First-principles data

Crystal  Symmetry  System  observed  Method  V/N [Å^3/atom]
Ti2AlC  R-3m  under biaxial strain of -1% in the (11-20) plane  -  PBEsol  13.5
Nb4N2SnS  P-6m2  -  -  TM  14.5
ScMoCr4  F-43m  -  -  HSE06  13.4
ZnGeO3  Amm2  -  -  PBE0+SOC  14.3
CdHg5S4Te2  P3m1  -  -  PBEsol  28.1
Mg2Zn3S2Te3  Imm2  -  -  PBEsol  25.8
α-Pt2Si  -  -2% strain applied along the [001] axis  unstrained Pt2Si (I4/mmm): volume = 15.49 Å³/atom (diffraction)  AM05  15.1
BeTe  P42/mnm  -  -  vdW-DF2  25.3
AgGa5S4Se4  P-42m  -  -  HSE06  23.8
InGa3AsP3  R3m  -  -  HSE06  22.3
In4PN2Sb  Pm  -  -  LDA  20.8
TiPt4Al  Cmmm  under biaxial strain of +1% in the (001) plane  -  PET-MAD-S 1.6 (machine-learned potential)  15.3